1. Al2Cu (P-3m1), +1.5% (11-20) biaxial strain: WC DOS within ~0.2 eV of EF 0.245 states/eV per atom, average vF 10.20 10⁵ m/s
2. Fe2Co3Pd3 (Pmmm): GGA-PBE DOS within ~0.2 eV of EF 0.876 states/eV per atom, spin polarization near EF -66.22 %, maximum local spin moment 3.056 μB
3. Cu2AuIn2 (P3m1), (10-10) in-plane biaxial strain of +2%, no out-of-plane cell relaxation: DFT-LDA DOS within ~0.2 eV of EF 0.257 states/eV per atom
4. MoVN2 (P4/mmm), in the unit cell of ZrVN2: DFT-LDA DOS within ~0.2 eV of EF 0.966 states/eV per atom, average vF 3.329 10⁵ m/s
5. Ni3Pd (Fm-3m): GGA-PBE DOS within ~0.2 eV of EF 1.541 states/eV per atom, spin polarization near EF -67.78 %, maximum local spin moment 0.671 μB
6. Mn3Sn (I4/mmm), +3.6% biaxial strain in the (001) plane, other dimensions held: GGA-PBEsol DOS within ~0.2 eV of EF 0.628 states/eV per atom, average vF 2.518 10⁵ m/s, spin polarization near EF -64.84 %, maximum local spin moment 3.319 μB, strain energy 32.48 meV per atom, average of the two in-plane principal stresses (tension taken as positive) 9.976 GPa; vs measured: unstrained Mn3Sn (P63/mmc): ordered moment 3 μB (for Mn, by neutron diffraction)
7. Hf2Ag (I4/mmm), in the unit cell of Hf2Cu: DFT-LDA DOS within ~0.2 eV of EF 0.391 states/eV per atom, average vF 4.960 10⁵ m/s
8. Al2NP (P-4m2): GGA-PBEsol (remark: doubtful) DOS within ~0.2 eV of EF 0.099 states/eV per atom
9. WSiC2 (P63mc), -1.5% (0001) biaxial strain: DFT-LDA DOS within ~0.2 eV of EF 0.486 states/eV per atom
10. Mn6ZnGeC2 (P4/mmm): revPBE DOS within ~0.2 eV of EF 0.702 states/eV per atom, spin polarization near EF -36.33 %, maximum local spin moment 1.751 μB
11. fluorite-type AuGa2: GGA-PBE DOS within ~0.2 eV of EF 0.328 states/eV per atom, average vF 11.13 10⁵ m/s
12. ThGa (Pm-3m): rVV10+SOC DOS within ~0.2 eV of EF 1.339 states/eV per atom, average vF 3.993 10⁵ m/s, relative total energy (Pnma phase taken as zero) 160.6 meV per atom